Compound & Space group & System & Theory & Remark & Result & expt. \\
\hline
spinel ZFO & Fd-3m & - & r2SCAN+rVV10 & the highest polar mode's & zone-centre transverse optical phonon frequency 517 cm^-1 & - \\
α-cesium chloride & - & - & PET-MAD, Reuss's bound at 300 K, on a structure that the potential relaxed and DFT didn't & - & bulk modulus K 16 GPa & bulk modulus = 18.27 GPa (CsCl structure, 298 K, from single-crystal elastic constants) \\
Lu5In3 & P63/mcm & - & PET-MAD (a learned potential that was trained on r2SCAN), at its own relaxed structure and not DFT's & - & volume 26 Å³/atom & - \\
BaZnOS & Cmcm & on the r2SCAN structure & PBE0 & - & calculated smallest direct gap 4.39 eV & - \\
Ag2GeS3 & Cmc21 & - & HSE06+D3 & - & calculated bandgap energy 1.8 eV & band gap = 1.98 eV (optical absorption edge) \\
zircon-type lutetium orthophosphate & I41/amd & - & AM05 & - & elastic tensor component C33 377 GPa; elastic tensor component C44 79.7 GPa; elastic tensor component C66 23.0 GPa & C33 = 382 GPa (Brillouin scattering), C44 = 84.6 GPa (Brillouin scattering), C66 = 21.7 GPa (Brillouin scattering) \\
lead germanate & P3 & - & PBE+D3 & - & elastic tensor component C33 79.2 GPa; elastic tensor component C44 19.4 GPa; elastic tensor component C66 18.2 GPa & C33 = 94.2 GPa (298 K, ultrasonic), C44 = 22.4 GPa (298 K, ultrasonic pulse superposition), C66 = 21.1 GPa (298 K, ultrasonic) \\
bismuth oxide iodate & Pca21 & - & HSE06, corrected for spin-orbit coupling & - & calculated bandgap energy 3.5 eV & optical gap = 3.27 eV (indirect, hydrothermal photocatalyst powder, UV-vis diffuse reflectance Tauc) \\
Li2In2SiSe6 & Cc & - & LAK & - & volume 27 Å³/atom & volume = 25.07 Å³/atom (296 K, diffraction) \\
aluminum antimonide & F-43m & - & rVV10 & without LO-TO splitting & highest-frequency Γ mode without LO–TO splitting 300 cm^-1 & highest zone-centre phonon = 319 cm⁻¹ (infrared reststrahlen reflectivity) \\
BaMnF4 & Cmc21 & - & rev-vdW-DF2 & - & spin moment of manganese 4.08 μB & ordered moment = 4.8 μB (for Mn, neutron diffraction) \\
trirutile zinc antimonate & - & - & r2SCANh & - & calculated smallest direct gap 2.71 eV & band gap = 3.35 eV (powder, UV-vis diffuse reflectance) \\
AlB2-type titanium diboride & - & - & hybrid DFT (HSE06) & - & a 3.018 angstrom; cell parameter along the c axis 3.186 angstrom & a = 3.025, c = 3.233 Å (AlB2 type) \\
1T-hafnium ditelluride & - & - & DFT (PBEsol) & - & P-wave velocity 2.59 km/s; shear wave velocity 1.62 km/s; T_Debye 169 K & - \\
orthoferrite YFeO3 & - & - & PBE+D3 & - & static k value 51 & - \\
Sr2InNbO6 & P21/c & - & r2SCANh & - & static k value 24 & Sr2InNbO6 (phase not stated): static permittivity = 26 (ceramic, microwave frequency) \\
fluorite-type LuH2 & Fm-3m & - & r2SCAN+D4 & - & a 4.967 angstrom & a = 5.033 Å (cubic fluorite-type, powder) \\
wurtzite cadmium sulphide & P63mc & structure from r2SCAN with the rVV10 vdW correction & DFT (r2SCAN) & - & high-frequency dielectric constant ε∞ 5.39 & electronic permittivity = 5.3 \\
Fe2Mo3O8 & P63mc & - & LAK & - & spin moment of iron 3.71 μB; spin moment of molybdenum 0.49 μB & ordered moment = 4.6 μB (for Fe, 4.2 K, neutron powder diffraction) \\
Li2PbGeS4 & I-42m & - & r2SCAN+D3 & - & a 6.491 angstrom; cell parameter along the c axis 7.770 angstrom & a = 6.522, c = 7.76 Å \\
yttrium gallium garnet (Y3Ga5O12) & - & - & revPBE+D3 & - & P-wave velocity 6.85 km/s; shear wave velocity 3.78 km/s; T_Debye 551 K & Debye temperature = 585 K (garnet, from elastic constants) \\
EuAuSb & P63/mmc & - & hybrid DFT (HSE06) & - & T_Debye 200 K & - \\
yttrium orthoaluminate perovskite & - & - & HSEsol & - & shear modulus (isotropic average) 130 GPa; Young's modulus of a randomly oriented polycrystal 326 GPa; Poisson coefficient ν in the isotropic approximation 0.253; elastic tensor component C11 331 GPa; elastic tensor component C12 144 GPa; elastic tensor component C13 142 GPa & - \\
Rb2In2(Te4O10)(TeO3)2 & P-1 & geometry optimized with r2SCAN & evGW0 & - & calculated smallest direct gap 5.46 eV & - \\